First-principles data

* fluorite-type CoSi₂ (No. 225), at p = 6 GPa: PBE V/N 12.4 Å3/atom [lab value: CoSi2 (Fm-3m) at ambient pressure: volume 12.87 Å³/atom (diffraction)]
* Ga₃As₂N (No. 9): PBEsol V/N 18.1 Å3/atom